Mg4Zn2Ga in R-3m by r²SCAN -> shortest Mg–Zn bond length 2.75 angstrom, shortest Mg–Ga bond length 2.85 angstrom
Rb(NH3)2Se in C2/c by r2SCAN+rVV10 -> Rb-site Vzz -3.22 ×10²¹ V/m², ηQ(Rb) 0.45, magnitude of CQ(Rb) 10.4 MHz, highest NQR transition frequency for Rb 5.38 MHz, N-site Vzz -7.51 ×10²¹ V/m², ηQ(N) 0.14
Ba2RuPdGa6 in R-3m by r²SCAN -> shortest Ru–Ga bond length 2.44 angstrom, shortest Pd–Ga bond length 2.54 angstrom, shortest Ba–Ga bond length 3.50 angstrom
CeOBr2 in P21/m by r2SCAN+rVV10 -> effective mass of electrons along the crystallographic b axis 14 mₑ, electron effective mass me* at 3° to [10−1] 43 mₑ
C12H12F12 in P-1 by r2SCAN+rVV10 -> energy separation ΔE to the next valence band 0.09 eV
ScRhPtAl in F-43m by r²SCAN -> absorptive part of the interband relative permittivity at 0.5 eV 8.9, absorptive part of the interband relative permittivity at 0.75 eV 7.4, absorptive part of the interband relative permittivity at 1 eV 14, absorptive part of the interband relative permittivity at 1.25 eV 24, absorptive part of the interband relative permittivity at 1.5 eV 17, absorptive part of the interband relative permittivity at 2 eV 8.9
Sc2NbZn in P4/mmm by r²SCAN -> unscreened plasma frequency 3.81 eV, vF,rms 3.74 ×10⁵ m/s, ρ·λ 13.5 ×10⁻¹⁶ Ω m², smallest intraband plasma frequency 3.12 eV, ωp,max 4.12 eV, ρλ product along the best axis 11.8 ×10⁻¹⁶ Ω m²
NaFeAs in P4/nmm by r²SCAN -> maximum integrated spin magnetization within an atomic sphere 2.96 μB [measured: ordered moment 0.28 μB (powder, for Fe, 23Na NMR lineshape at low temperature)]
Sr2MgNpS5 in Cmc21 by r2SCAN shifted to the HSE06 gap -> refractive index at 589 nm for light polarized along a 2.43, refractive index along the b axis at 589 nm 2.45, RI at 589 nm (along c) 2.33
C5H10N2O5 in C2/c by r2SCAN+rVV10 -> N-site Vzz -7.83 ×10²¹ V/m², ηQ(N) 0.33, magnitude of CQ(N) 3.87 MHz, highest NQR transition frequency for N 3.22 MHz
Li2TaO3 in Immm by r²SCAN -> G 107 GPa, Young's modulus of elasticity 262 GPa, negative ratio of transverse to axial strain 0.22, mass per unit volume 7.38 g/cm^3, bulk modulus of elasticity 144 GPa, universal elastic anisotropy index 0.95
MoMnFe in Imma by r²SCAN -> electron occupation of the 4d subshell per molybdenum atom 5.4, centroid of the occupied Mo 4d PDOS (EF = 0) -2.40 eV, electron occupation of the 3d subshell per manganese atom 5.7, centroid of the occupied Mn 3d PDOS (EF = 0) -2.81 eV, electron occupation of the 3d subshell per iron atom 6.8, centroid of the occupied Fe 3d PDOS (EF = 0) -2.38 eV
RhS4 in P21/c by r2SCAN+rVV10 -> absorptive part of the interband relative permittivity at 3 eV 8.8, absorptive part of the interband relative permittivity at 5 eV 6.2
CsRhTeO6 in P312 by r²SCAN -> basal-plane hole effective mass 5.0 mₑ
CdSnSbAs in R3m by r2SCAN+rVV10 -> wavelength at the reflectance minimum 550 nm, R at the reflectance dip 36 %
Ba2NbO4 in I4/mmm by r²SCAN -> G 54.7 GPa, Young's modulus of elasticity 143 GPa, negative ratio of transverse to axial strain 0.31, mass per unit volume 6.36 g/cm^3, bulk modulus of elasticity 122 GPa, universal elastic anisotropy index 0.33